First-principles data

InAlBP3 [P3m1], on the lattice of InAlBAs3 by MS0 => theoretical smallest direct gap 0.635 eV
AuSbF6 [R-3] by QSGW => theoretical smallest direct gap 5.221 eV
KLiSe [P-6m2] by PBEsol => theoretical smallest direct gap 2.236 eV
RbCdBiF6 [P312], same cell size and shape as RbHgBiF6 by r²SCAN0 => theoretical smallest direct gap 7.088 eV
ScSbO3 [R3m] by PBEsol => theoretical smallest direct gap 3.456 eV
Cs2SrCaBr6 [Fm-3m] by PBEsol+SOC => theoretical smallest direct gap 4.048 eV
gallium(II) sulfide (GaS) [R-3m] by HSE06+D3(BJ) => theoretical smallest direct gap 2.623 eV [lab value: GaS (3-layer polytype, R-3m): band gap = 2.55 eV (film, room-temperature photoluminescence)]
Sr2AuSb [Fm-3m] by r²SCAN0 => theoretical smallest direct gap 1.781 eV